According to r²SCAN, NiLiZn5 (P4/mmm) has a ρ of 6.580 g/cm^3, an average nearest-neighbour interatomic distance of 2.493 Å, a cell parameter a of 4.200 Å, a unit-cell parameter c of 5.616 Å and a mean distance between the lithium site and the 12 closest atoms of 2.733 Å.
At the PBEsol level, Au6Sb3Te2Se (Cm) shows a ρ of 11.51 g/cm^3, an average nearest-neighbour interatomic distance of 2.709 Å, a cell parameter a of 7.074 Å, a b of 12.22 Å, a unit-cell parameter c of 6.708 Å and a cell angle beta (conventional cell) of 110.5 degrees.
At the PBEsol level, MgCuNi2C (P4/mmm) shows a ρ of 6.525 g/cm^3, an average nearest-neighbour interatomic distance of 2.055 Å, a cell parameter a of 3.776 Å, a unit-cell parameter c of 3.877 Å and a mean distance between the copper site and the 2 closest atoms of 1.938 Å.
At the r²SCAN level, manganese disilicide (P6422) shows a ρ of 5.363 g/cm^3, an average nearest-neighbour interatomic distance of 2.464 Å, a cell parameter a of 4.322 Å, a unit-cell parameter c of 6.380 Å and a mean distance between the manganese site and the 10 closest atoms of 2.483 Å. As measured, MnSi2 (tetragonal) has a density of 5.24 g/cm³.
At the r²SCAN level, LaLuNiCu (Amm2) shows a ρ of 8.442 g/cm^3, an average nearest-neighbour interatomic distance of 2.741 Å, a cell parameter a of 4.356 Å, a b of 3.754 Å, a unit-cell parameter c of 10.49 Å and a mean distance between the lutetium site and the 7 closest atoms of 2.931 Å.
According to PBEsol, ScAlN2 (P3m1) has a ρ of 3.392 g/cm^3, an average nearest-neighbour interatomic distance of 1.940 Å, a cell parameter a of 3.328 Å, a unit-cell parameter c of 5.102 Å and a mean distance between the scandium site and the 4 closest atoms of 2.046 Å.
According to r2SCAN+rVV10, SnZr2Se3Te3 (Cm) has a ρ of 5.828 g/cm^3, an average nearest-neighbour interatomic distance of 2.749 Å, a cell parameter a of 14.75 Å, a b of 3.872 Å, a unit-cell parameter c of 9.592 Å and a cell angle beta (conventional cell) of 106.7 degrees.
At the r²SCAN level, MgY2O4 (Fd-3m) shows a ρ of 4.407 g/cm^3, an average nearest-neighbour interatomic distance of 2.150 Å, a cell parameter a of 9.292 Å and a mean distance between the magnesium site and the 4 closest atoms of 2.101 Å.
According to r²SCAN, KSbTe2 (C2/c) has a ρ of 4.229 g/cm^3, an average nearest-neighbour interatomic distance of 2.979 Å, a cell parameter a of 9.486 Å, a b of 10.28 Å, a unit-cell parameter c of 7.816 Å and a cell angle beta (conventional cell) of 121.0 degrees.
At the r²SCAN level, Cu2HgPbSe2Te2 (Fmm2) shows a ρ of 6.954 g/cm^3, an average nearest-neighbour interatomic distance of 2.543 Å, a cell parameter a of 8.602 Å, a b of 8.661 Å, a unit-cell parameter c of 12.15 Å and a mean distance between the lead site and the 4 closest atoms of 2.834 Å.
At the r²SCAN level, TiNbC (I41md) shows a ρ of 6.210 g/cm^3, an average nearest-neighbour interatomic distance of 2.134 Å, a cell parameter a of 6.122 Å, a unit-cell parameter c of 8.721 Å and a mean distance between the niobium site and the 3 closest atoms of 2.191 Å.
At the HSE06 level, SnCdZn6Se8 (P-42m) shows a ρ of 5.094 g/cm^3, an average nearest-neighbour interatomic distance of 2.527 Å, a cell parameter a of 5.888 Å, a unit-cell parameter c of 11.80 Å and a mean distance between the tin site and the 4 closest atoms of 2.839 Å.
At the PBEsol level, MoCo (Pmma) shows a ρ of 10.31 g/cm^3, an average nearest-neighbour interatomic distance of 2.563 Å, a cell parameter a of 4.208 Å, a b of 2.610 Å, a unit-cell parameter c of 4.544 Å and a mean distance between the cobalt site and the 12 closest atoms of 2.598 Å.
At the HSE06 level, Cs2MnCl4Br2 (I4/mmm) shows a ρ of 3.453 g/cm^3, an average nearest-neighbour interatomic distance of 2.651 Å, a cell parameter a of 7.597 Å, a unit-cell parameter c of 10.37 Å and a mean distance between the cesium site and the 12 closest atoms of 3.770 Å.
According to r²SCAN, pyrite titanium(IV) oxide has a ρ of 4.627 g/cm^3, an average nearest-neighbour interatomic distance of 1.984 Å, a cell parameter a of 4.858 Å and a mean distance between the titanium site and the 6 closest atoms of 1.984 Å. Experiment gives TiO2 (rutile, P42/mnm) a density of 4.25 g/cm³ (from X-ray cell).
According to r²SCAN, L12 TiPt3 has a ρ of 17.44 g/cm^3, an average nearest-neighbour interatomic distance of 2.772 Å, a cell parameter a of 3.921 Å and a mean distance between the titanium site and the 12 closest atoms of 2.772 Å. As measured, it has a = 3.916 Å (experimental value quoted from earlier literature).